## W [No. 223]
BEEF-vdW results
remark: without LO-TO splitting
maximum zone-center phonon frequency (no LO-TO splitting): 247 1/cm

## PdB2O4 [No. 15]
DFT-PBEsol results
remark: without LO-TO splitting
maximum zone-center phonon frequency (no LO-TO splitting): 1112 1/cm

## wolframite-type MoMgO4
DFT-HSE06 results
remark: without LO-TO splitting
maximum zone-center phonon frequency (no LO-TO splitting): 933 1/cm

## AsAt3 [No. 148], at 3 GPa
r2SCAN+D3(BJ) results
remark: without LO-TO splitting
maximum zone-center phonon frequency (no LO-TO splitting): 188 1/cm

## KRb3Ag4Se4 [I4mm]
DFT-PBEsol results
remark: without LO-TO splitting
maximum zone-center phonon frequency (no LO-TO splitting): 145 1/cm

## ordered Ge0.2Si0.8C [No. 119]
PET-MAD-S 1.6+D3(BJ) (machine-learned potential) results
remark: without LO-TO splitting
maximum zone-center phonon frequency (no LO-TO splitting): 912 1/cm

## GaRh7 [No. 225], keeping the Co7Ga lattice
DFT-HSE06 results
remark: without LO-TO splitting
maximum zone-center phonon frequency (no LO-TO splitting): 378 1/cm

## Pt8Co [No. 139], at 15 GPa
DFT-r2SCAN results
remark: without LO-TO splitting
maximum zone-center phonon frequency (no LO-TO splitting): 213 1/cm

## AlTiH6 [No. 148], keeping the CrAlH6 lattice
PET-OMat-S (machine-learned potential) results
remark: without LO-TO splitting
maximum zone-center phonon frequency (no LO-TO splitting): 1893 1/cm

## delafossite InAgO2 [No. 166]
MACE-MPA-0 (machine-learned potential) results
remark: without LO-TO splitting
maximum zone-center phonon frequency (no LO-TO splitting): 522 1/cm
experimental value: highest zone-centre phonon 614 cm⁻¹ (3-layer polytype, powder, Raman)

## Zn2Si [No. 225], -1% biaxial strain parallel to (001)
DFT-HSE06 results
remark: without LO-TO splitting
maximum zone-center phonon frequency (no LO-TO splitting): 238 1/cm

## Sc3AsS2Se4 [No. 8], uniaxially strained by +2.25% along [010]
r2SCAN+D3(BJ) results
remark: without LO-TO splitting
maximum zone-center phonon frequency (no LO-TO splitting): 323 1/cm

## PbCsBr3 [No. 63], +3.6% biaxial strain parallel to (010)
DFT-r2SCAN results
remark: without LO-TO splitting
maximum zone-center phonon frequency (no LO-TO splitting): 132 1/cm

## Pd4S [P-421c], +1.2% uniaxial strain along [100]
DFT-PBEsol results
remark: without LO-TO splitting
maximum zone-center phonon frequency (no LO-TO splitting): 322 1/cm

## GeBi2Te4 [No. 166], uniaxially strained by -2.4% along [1-100]
rVV10 results
remark: without LO-TO splitting
maximum zone-center phonon frequency (no LO-TO splitting): 142 1/cm
experimental value: unstrained GeBi2Te4 (R-3m): highest zone-centre phonon 152 cm⁻¹ (single crystal, 300 K, Raman scattering)

## IrTi [No. 65]
MACE-MPA-0 (machine-learned potential) results
remark: without LO-TO splitting
maximum zone-center phonon frequency (no LO-TO splitting): 281 1/cm